As measured, Pd2In3 (P-3m1) has a = 4.537, c = 5.508 Å. We ran PBE on Pd2In3 (space group P-3m1) and found that its unit-cell parameter a is 4.615 Å, its unit-cell edge length c is 5.632 Å, its mass density is 8.907 g/cc, its average nearest-neighbour interatomic distance is 2.789 Å and its shortest interatomic contact is 2.788 Å.
When a neutral Ge vacancy (6-fold site) in SnGeSiN4 (space group Cm) (28-atom cell) is calculated with TPSS, the computed largest gap near EF is 1.284 eV and the computed energy gap between occupied and unoccupied states is 0.000 eV.
When a (11-20)-oriented YLaO3 surface (space group P3m1) (5.7 Å thick film) is calculated with PBE, the EA is 1.2 eV.
We ran HSEsol on YLaBe2O5 (space group Cc) and found that its computed band gap is 6.2 eV.
As measured, bulk In2O3 (Ia-3) has a band gap of 2.7 eV. When a (0001)-oriented rh-In2O3 surface (4.9 Å thick film) is calculated with HSE06@PBE, the computed minimum direct band gap is 2.604 eV.
We ran PBE on ZnCd3SeSTe2 (space group Cm) and found that its CBM effective mass is 0.06 m₀.
When an isolated sheet of WTaSe4 (space group Pmmn) (N = 2 layers) is calculated with PBEsol, the electronic DOS in a window of about ±0.2 eV centered on the Fermi energy is 0.544 states/eV per atom.
When an isolated sheet of CdI2-type MgI2 (space group P-3m1) (N = 2 layers) is calculated with HSE06@PBE, the EA is 2.4 eV.
When a (10-10)-oriented TiNbN2 surface (space group P-3m1) (10.1 Å thick film) is calculated with PBEsol, the surface energy γ is 2.0 J/m².
We ran LDA on ordered Cd0.5Zn0.5Se (space group P3m1) and found that its unit-cell parameter a is 4.073 Å and its unit-cell edge length c is 6.751 Å.
We ran PBE on the (001) surface of B20 RuGe (space group P213) (4.8 Å film) and found that its work function is 4.7 eV.
As measured, AlSb (F-43m) has a band gap of 1.6 eV. When AlSb (space group F-43m) is calculated with HSEsol, the computed largest gap near EF is 1.782 eV and the computed energy gap between occupied and unoccupied states is 1.782 eV.
Experimentally, NbC (Fm-3m) has a mean surface energy of 2.35 J/m². When a (110)-oriented cubic NbC surface (6.3 Å thick film) is calculated with SevenNet-l3i5 (machine-learned potential), the surface energy γ is 2.5 J/m².
We ran PBEsol on Ru2PAs (space group Pmn21) and found that its bulk modulus K is 218 GPa.
We ran r2SCAN on ordered W0.5Mo0.5 (space group Imma) and found that its electronic DOS in a window of about ±0.2 eV centered on the Fermi energy is 0.472 states/eV per atom and its Fermi-surface average of vF is 7.578 10⁵ m/s.
We ran r²SCAN+D3(BJ) on an isolated sheet of WS3 (space group P4/ncc) (N = 2 layers) and found that its cleavage energy is 0.4 J/m².
We ran HSE06@PBE on WHfO5 (space group Pmc2_1) and found that its computed band gap is 2.6 eV.
When a neutral vacancy on the germanium sublattice (site 2 of 9) in ordered Ge0.75Si0.25 (space group P3m1) (supercell size: 48 atoms) is calculated with PBE (remark: doubtful), the net spin magnetic moment per cell is 0.214 μB and the maximum local spin moment is 0.131 μB.
We ran PW91 on CrCsAsPTe7 (space group P1) and found that its net magnetization is 0.3 μB per atom.
When ordered AlAs0.875P0.125 (space group P3m1) is calculated with GFN1-xTB (tight binding), the G_VRH is 29.05 GPa, the Hill-averaged Young's modulus is 76.21 GPa, the ω_max(Γ) of the simulation cell is 400.8 1/cm, the ΔE_mix vs. P63mc AlAs and P63mc AlP is -11.48 meV/atom, the Poisson's ratio νH in the Hill approximation is 0.312 and the estimated Vickers hardness (empirical correlation) is 4.387 GPa.
We ran PBEsol on the (0001) surface of TaGeSi (space group P3212) (6.6 Å film) and found that its surface energy γ is 2.3 J/m².
When a (11-20)-oriented AlGa2PAs2 surface (space group P3m1) (6.0 Å thick film) is calculated with PBE0@PBE, the EA is 4.3 eV.
When BiSbI6 (space group R3) is calculated with PBE+D3(BJ), the computed minimum direct band gap is 2.151 eV.
We ran rVV10 on a thin (010)-oriented layer of CoFe3 (film thickness ~8 Å, {110}-oriented with respect to the parent cubic axes) and found that its electronic DOS in a window of about ±0.2 eV centered on the Fermi energy is 0.961 states/eV per atom, its degree of spin polarisation around EF is -41.43 % and its maximum local spin moment is 2.704 μB.
When NaKTe (Pnma) is measured, the volume is 33.78 Å³/atom (diffraction). When NaKTe (space group Pnma) is calculated with PBE, the V/N is 35 Å3/atom.
We ran PBE on a neutral P vacancy (site 1 of 2) in In4P2AsSb (space group R3m) (32-atom cell) and found that its mean outward relaxation of the nearest neighbours around the defect is -0.303 Å and its maximum atomic displacement in the host lattice is 1.250 Å.
When TiNaAgO3 (space group C2/c) is calculated with AM05, the ΔEf is -1.9 eV atom⁻¹.
We ran PBEsol on K3Na3Sb2O8 (space group P2) and found that its average bond length from K to its 2 closest atoms is 2.525 Å and its average bond length from Na to its 2 closest atoms is 2.382 Å.
We ran r2SCAN on a (100)-oriented Ga2NiLa surface (space group Cmmm) (4.3 Å thick film) and found that its electronic DOS in a window of about ±0.2 eV centered on the Fermi energy is 0.972 states/eV per atom.
In the lab, bulk GeO2 (hexagonal, quartz type, P3121) shows a band gap of 6.6 eV. We ran HSE06 on a (0001)-oriented quartz-type GeO2 surface (9.4 Å thick film) and found that its computed band gap is 4.8 eV.
We ran PET-OMAD-S+D3(BJ) (machine-learned potential) on HfSeTe (space group P2/m) and found that its ΔEf is -1.1 eV atom⁻¹.
We ran PBEsol on a (110)-oriented γ''-FeN surface (8.9 Å thick film) (remark: doubtful) and found that its work function is 5.1 eV.